First-principles data

3R-MoSSe (R3m), +3% strain along the [11-20] axis, no transverse cell relaxation / SevenNet-l3i5+D3(BJ) (machine-learned potential) (remark: without LO-TO splitting) / top optical phonon 409 cm⁻¹ [expt.: MoSSe (Janus 2H-type monolayer, P3m1): highest zone-centre phonon = 441 cm⁻¹ (monolayer, 298 K, Raman)]
Ni2WTiSi4 (P2/m), pressure: 8 GPa / DFT-PBE / lattice constant a 4.407 Å / lattice constant b 3.384 Å / lattice constant c 6.864 Å / density 7.484 g/cm³ / mean distance to the nearest neighbour 2.391 Å / shortest distance from Ni to its first shell of neighbours 2.327 Å
In2ScYN4 (P2/m) / revTPSS / theoretical band gap 1.82 eV
Hf3Si3N8 (Imm2) / MACE-MPA-0 (machine-learned potential) / lowest optical phonon at the zone centre (negative if imaginary) -194.3 cm⁻¹
CrB (Cmcm), -1% uniaxial strain along [010] / DFT (r2SCAN) / volume 8.2 Å³ per atom [expt.: unstrained CrB (Cmcm): volume = 8.50 Å³/atom (diffraction)]
hafnium silicate (F-43m), pressure: 1.5 GPa / B3LYP / theoretical smallest direct gap 6.628 eV
NbZr2Hf2N5 (R-3m) / DFT-PBEsol / energy of formation -1.82 eV per atom
ordered Si0.5Ge0.5 (Cc), -3% (010) biaxial strain / GFN1-xTB (tight binding) / volume 22.3 Å³ per atom
spinel cadmium indate, -2% (110) biaxial strain / CHGNet 0.3.0 (machine-learned potential) / volume 14.2 Å³ per atom [expt.: unstrained CdIn2O4 (Fd-3m): volume = 13.75 Å³/atom (diffraction)]
SnGe5 (P3m1), at 3 GPa / DFT-PBE / density of states within about 0.2 eV of the Fermi level 0.048 states/eV per atom
AlB2As3 (Fmm2) / PET-MAD-S 1.6 (machine-learned potential) (remark: doubtful: it includes the strain energy of another functional's geometry) / energy of formation 0.29 eV per atom
ordered HfS1.5Se0.5 (Imm2) / MACE-MPA-0 (machine-learned potential) (remark: without LO-TO splitting) / top optical phonon 321 cm⁻¹
monoclinic gallium oxide / DFT-PBEsol / volume 10.7 Å³ per atom [expt.: volume = 10.44 Å³/atom (273 K, diffraction)]
khatyrkite (CuAl2) / EAM (force field) / volume 15.8 Å³ per atom [expt.: volume = 14.96 Å³/atom (diffraction)]
zinc-blende AlAs (F-43m) / DFT-PBE / energy of formation -0.49 eV per atom [expt.: formation enthalpy = -116.3 kJ/mol (298.15 K)]
SiO2 (I41/amd) / SCAN (remark: doubtful) / hole mass (harmonic mean over directions) 2.429 m_e
PSe (P-3m1), +2.25% uniaxial deformation along [11-20] / PBE+D3(BJ) / energy relative to the unstrained cell 3.159 meV/atom / uniaxial stress, positive in tension 2.390 GPa
Mg5S2Se2Te (R3m) / DFT (LDA) / theoretical smallest direct gap 1.280 eV
NbNiO4 (P2/c), constrained to the FeNbO4 lattice / DFT-PBEsol / density of states within about 0.4 eV of the Fermi level 0.410 states/eV per atom / spin polarisation near the Fermi level 59.14 % / largest spin moment on one atom 0.769 μB
ordered InP0.875As0.125 (Fmm2), +2% (001) biaxial strain / PET-OMAD-S (machine-learned potential) / volume 26.2 Å³ per atom
Mn2DyBaO6 (Cmmm) / PBE+U / energy of formation -2.71 eV per atom
Ti2HfGeO8 (Pmmm) / DFT-PBEsol / volume 10.8 Å³ per atom
CrNbS4 (Cmmm), -2.25% biaxial strain in the (001) plane, other dimensions held / DFT-PBEsol / net moment 0.38 μB per atom
face-centered cubic iridium / TPSS / bulk modulus 369 GPa [expt.: bulk modulus = 370 GPa (polycrystal, 298 K)]